Computed values

Pb2ZrTiO6 (Pmm2), +1.5% biaxial strain in the (010) plane
functional: GGA-PBEsol
volume: 13.8 Å³ per atom

Ni3 O4 (No. 227)
functional: PET-OMat-S (machine-learned potential)
volume: 10.3 Å³ per atom

S4 Ti1 Zr1 (No. 164)
functional: SevenNet-l3i5+D3(BJ) (machine-learned potential)
volume: 20.0 Å³ per atom

MnCoAl2 (P4/mmm)
functional: GGA-PBEsol
volume: 11.8 Å³ per atom

Cd2 S1 Se1 (No. 8), Cm-ordered, unlike-pair fraction 44%
functional: Stillinger-Weber (force field)
volume: 26.2 Å³ per atom

Ga2Sb2SeSTe4 (Imm2)
functional: GGA-PBEsol
volume: 26.1 Å³ per atom

Al2 As1 Ga3 N4 (No. 160)
functional: GGA-PBE
volume: 13.6 Å³ per atom

SiC (P21)
functional: GGA-PBEsol
volume: 10.4 Å³ per atom
experimental value: SiC (R3m): volume 10.33 Å³/atom (diffraction)